Calculated properties

Within PBE, Al5PAs4 (Cm) is found to have a lattice constant a of 6.964 Å, a lattice constant b of 4.021 Å and a lattice constant c of 16.58 Å.
Chlorine substituting for sulfur in Ga4Te2SeS (P3m1) (1 out of 4) was studied in PBE+D3(BJ), where its lattice constant a equals 3.929 Å, its lattice constant c equals 16.05 Å, its mean distance from the doped site to its 3 nearest neighbours equals 2.687 Å and its change in volume per atom equals 1.327 %.
NbHf3N4 (C2/m) was studied in PBEsol, where its lattice constant a equals 5.473 Å, its lattice constant b equals 3.159 Å, its lattice constant c equals 10.44 Å, its density equals 12.79 g/cm³, its mean distance to the nearest neighbour equals 2.223 Å and its mean distance from Nb to its 6 nearest neighbours equals 2.231 Å.
Within r2SCAN, Al4P2AsSb (R3m) is found to have a lattice constant a of 4.028 Å and a lattice constant c of 39.59 Å.
InAg4Y (F-43m) was studied in LDA, where its lattice constant a equals 7.650 Å, its density equals 9.425 g/cm³, its mean distance to the nearest neighbour equals 2.859 Å and its mean distance from Ag to its 6 nearest neighbours equals 2.705 Å.
Within PBEsol, gold substituting for iridium in Al2CuIr (P63mc) (1 out of 8) is found to have a lattice constant a of 4.149 Å, a lattice constant c of 7.806 Å, a mean distance from the doped site to its 11 nearest neighbours of 2.684 Å and a change in volume per atom of 0.730 %.
Ga3P2As (I-4m2) was studied in PBEsol, where its lattice constant a equals 3.897 Å and its lattice constant c equals 16.52 Å.
Within PBE, B substituting for F in Li2F (P-3m1) (1 in 9) is found to have a lattice constant a of 2.913 Å, a lattice constant c of 5.056 Å, a mean distance from the doped site to its 6 nearest neighbours of 2.196 Å and a change in volume per atom of 1.864 %.
CaBa2B2O6 (C2/m) was studied in PBEsol, where its lattice constant a equals 9.647 Å, its lattice constant b equals 5.423 Å, its lattice constant c equals 6.603 Å, its density equals 4.787 g/cm³, its mean distance to the nearest neighbour equals 1.720 Å and its β of the conventional cell equals 119.7 °. In experiments on CaBa2B2O6 (C2/m), a = 9.636, b = 5.432, c = 6.635 Å (crystal structure determination by diffraction, on the paper's own axes).
Within PBEsol, arsenic substituting for sulfur (site 2 of 7) in Zn2Cd5S7 (R3m) (4.76% As substitution) is found to have a lattice constant a of 4.012 Å, a lattice constant c of 70.11 Å, a mean distance from the doped site to its 4 nearest neighbours of 2.567 Å and a change in volume per atom of 0.470 %.
Sulfur substituting for arsenic (site 2 of 2) in Ga2PAs (R3m) (1 out of 8) was studied in LDA, where its lattice constant a equals 3.897 Å, its mean distance from the doped site to its 4 nearest neighbours equals 2.429 Å and its change in volume per atom equals 0.426 %.
Within PBE, carbon substituting for boron in FeZr2B2 (P4/mbm) (25% C substitution) is found to have a lattice constant a of 6.051 Å, a lattice constant c of 3.408 Å, a mean distance from the doped site to its nearest neighbour of 1.675 Å and a change in volume per atom of -1.738 %.
Lanthanum substituting for barium in TiHfSrBaO6 (F-43m) (1 out of 4) was studied in r2SCAN, where its lattice constant a equals 8.081 Å, its mean distance from the doped site to its 12 nearest neighbours equals 2.776 Å and its change in volume per atom equals -0.515 %.
Within r2SCAN+D3(BJ), antimony substituting for sulfur (next to 3 In) in rhombohedral zinc indium sulfide (R3m) (25% Sb substitution) is found to have a lattice constant a of 3.848 Å, a lattice constant c of 39.20 Å, a mean distance from the doped site to its 3 nearest neighbours of 2.862 Å and a change in volume per atom of 5.570 %.
Within PBEsol, NiAs-type platinum monobismuthide is found to have a lattice constant a of 4.362 Å and a lattice constant c of 5.485 Å. In experiments on it, a = 4.31, c = 5.49 Å (NiAs type).
Se substituting for Cl in VOCl (Pmmn) (under +1.5% of biaxial strain in the (001) plane, 12.5% Se) was studied in rVV10, where its lattice constant a equals 3.429 Å, its lattice constant b equals 3.790 Å, its lattice constant c equals 7.753 Å, its mean distance from the doped site to its 2 nearest neighbours equals 2.364 Å and its change in volume per atom equals 0.748 %.